DFT results

Formula, Symmetry, System, Method, Remark, Result, experimental value
Ti2BN, Cmcm, "+0.75% shear, axes [100] and [010]", PET-OMat-S (machine-learned potential), without LO-TO splitting, highest zone-center phonon 820 cm⁻¹, -
OsAlCl6, R-3m, -, AM05, not the ground state, magnetic moment 0.00 μB per atom, -
HfTa2W3, Amm2, -, AM05, doubtful: it includes the strain energy of another functional's geometry, formation energy 0.04 eV per atom, -
ZrSn2GeO8, I-4, -, SG4, -, electron effective mass 0.28 electron masses, -
rock-salt TaC, Fm-3m, +1.5% uniaxial strain along [110], r2SCAN, -, "density of states within about 0.2 eV of the Fermi level 0.303 states/eV per atom; mean Fermi velocity 9.853 10⁵ m/s; Drude plasma energy (mean over directions) 8.386 eV; resistivity times mean free path, ρλ (mean over directions) 7.055 10⁻¹⁶ Ω m²; energy relative to the unstrained cell 3.465 meV/atom; uniaxial stress, positive in tension 6.936 GPa", unstrained TaC (Fm-3m): plasma energy = 7.9 eV (fit to optical phase data)
Ba2BiTaO6, R-3, "(10-10) biaxial strain, ε = +1%", MN12-L, "doubtful: the cells may differ in a second way, such as a distortion that only some of them made, so their differences needn't come from the stated change", theoretical smallest direct gap 3.029 eV, "Ba2BiTaO6 (R-3): band gap = 3.2 eV (film, 40 nm, optical absorption)"
Fe2Al3, P-3m1, -, PBEsol+SOC, -, magnetic moment 0.00 μB per atom, -
AgPbAlTe3, Cm, -, TM, doubtful: it includes the strain energy of another functional's geometry, formation energy -0.16 eV per atom, -